tetragonal Ca<sub>2</sub>ThS<sub>3</sub> (space group P4/nmm) / r²SCAN / V/N 23.2 Å^3/atom
PrOsIrB2 (space group Fdd2) / r²SCAN / V/N 15.2 Å^3/atom
ErCd2Ga (space group Cmcm) / r²SCAN / V/N 21.6 Å^3/atom
tetragonal SrPt<sub>3</sub>As (space group P4mm) / r²SCAN / V/N 19.4 Å^3/atom
rhombohedral SmThN<sub>2</sub> (space group R-3m) / r²SCAN / V/N 16.8 Å^3/atom
monoclinic ordered Sn<sub>0.5</sub>Ge<sub>0.5</sub>F<sub>2</sub> (space group P2/c) / optB86b-vdW / V/N 16.8 Å^3/atom
hexagonal SrSn<sub>3</sub> (space group P6<sub>3</sub>/mmc) / r²SCAN / V/N 29.8 Å^3/atom
NaCl-type HgO / optB86b-vdW / V/N 14.5 Å^3/atom [measured: HgO (Imm2): volume = 16.13 Å³/atom (diffraction)]